Computed values

TeO3 [P-421c] | r²SCAN+D3(BJ) | theoretical lowest direct band-gap energy E_dir: 0.738 eV
Tl2SnF2Cl4 [C2/m], +2% biaxial strain in the (001) plane | RS-DDH | theoretical lowest direct band-gap energy E_dir: 5.483 eV
La2Te3 [Fddd] | HSE06 | theoretical lowest direct band-gap energy E_dir: 1.690 eV; vs measured: La2Te3 (I-43d): band gap 1.4 eV
VNO2F6 [Cmmm], at 2 GPa | rMS-RPBEl | theoretical lowest direct band-gap energy E_dir: 3.589 eV
MgRbAs [P4/nmm], at the lattice parameters of RbMgSb | r2SCAN | theoretical lowest direct band-gap energy E_dir: 1.074 eV
Sc2O3 [C2/m], [001], [010] shear strain component = +2.4% | vdW-DF-cx | theoretical lowest direct band-gap energy E_dir: 3.922 eV; vs measured: unstrained Sc2O3 (Ia-3): band gap 5.7 eV
SnGeS4, sheet | PBEsol+D3 | theoretical lowest direct band-gap energy E_dir: 1.247 eV
CsGeTaS5 [P-1], +3.6% (001) biaxial strain, out-of-plane dimension fixed | r2SCAN | theoretical lowest direct band-gap energy E_dir: 1.513 eV
Bi2CdS4 [C2/m] | PBEsol | theoretical lowest direct band-gap energy E_dir: 1.364 eV
Al3InBN5 [Cm] | evGW0@r²SCAN | theoretical lowest direct band-gap energy E_dir: 3.760 eV
CdPbSe2 [P3m1] | B1WC | theoretical lowest direct band-gap energy E_dir: 1.880 eV
BeAg2HfS4 [I-42m] | vdW-DF3-opt2 | theoretical lowest direct band-gap energy E_dir: 1.856 eV
KGeP [P63mc] | HLE16 | theoretical lowest direct band-gap energy E_dir: 1.348 eV
C6H16B2Cl4N2 [P-1], (001) in-plane biaxial strain of +1.5% | HSE06+D3 | theoretical lowest direct band-gap energy E_dir: 7.513 eV
SiC [P3m1] | evGW@r²SCAN | theoretical lowest direct band-gap energy E_dir: 4.069 eV; vs measured: SiC (3C, F-43m): smallest direct gap 6.0 eV (298 K)
V2ZrSe4 [Cm] | HSE06 | theoretical lowest direct band-gap energy E_dir: 0.778 eV | largest local spin magnetic moment μ_spin: 2.505 μ_B
LaKSeTe [R3m] | DSH | theoretical lowest direct band-gap energy E_dir: 3.522 eV
Na2H4BO4Cl [P4/nmm] | GW (G0W0@r²SCAN) | theoretical lowest direct band-gap energy E_dir: 8.005 eV
C8H18N2Te4 [C2/m], -0.75% biaxial strain in the (100) plane | TASK | theoretical lowest direct band-gap energy E_dir: 1.604 eV
TiHfLi4Na4O8 [P-1] | PBEsol | theoretical lowest direct band-gap energy E_dir: 2.881 eV
PbNa2Br4 [C2/m] | PBE0 | theoretical lowest direct band-gap energy E_dir: 4.508 eV
CHN [I4mm], at 4 GPa | HLE17 | theoretical lowest direct band-gap energy E_dir: 6.714 eV
PbSc2ZrO6 [R32] | GW (G0W0@PBE) | theoretical lowest direct band-gap energy E_dir: 3.374 eV
PtTi3S8 [R-3m], (0001) in-plane biaxial strain of +4.5% | GW (G0W0@HSE06) | theoretical lowest direct band-gap energy E_dir: 1.370 eV
Na2Bi2O2SSe [P4mm] | LDA | theoretical lowest direct band-gap energy E_dir: 1.382 eV
spinel Ga2CdO4 [Fd-3m], at 4 GPa | MN12-SX | theoretical lowest direct band-gap energy E_dir: 3.685 eV | directional harmonic mean hole mass ⟨1/mh*⟩⁻¹: 1.428 m_0; vs measured: Ga2CdO4 (Fd-3m) at ambient pressure: band gap 3.5 eV (powder, diffuse reflectance)
Ag3AsO4 [R3c], -1% uniaxial strain along [11-20] | GW (G0W0@HSE06) | theoretical lowest direct band-gap energy E_dir: 1.925 eV; vs measured: Ag3AsO4 (P-43n): optical gap 1.55 eV (from a Tauc plot for direct transitions, at an unstated temperature, by diffuse reflectance, on a powder)
C4H5IN2O [P-1], (010) in-plane biaxial strain of -4.5% | HISS+SOC | theoretical lowest direct band-gap energy E_dir: 5.338 eV
cyclodecasulfur (S) [C2/c] | LC-ωPBE | theoretical lowest direct band-gap energy E_dir: 8.440 eV
SnIn2GeO7 [Cm] | LDA | theoretical lowest direct band-gap energy E_dir: 1.781 eV
TlAg2NaSe2 [P-3m1] | TPSSh | theoretical lowest direct band-gap energy E_dir: 0.516 eV
HgBe2SSe2 [Cmc21] | HSE06 | theoretical lowest direct band-gap energy E_dir: 2.940 eV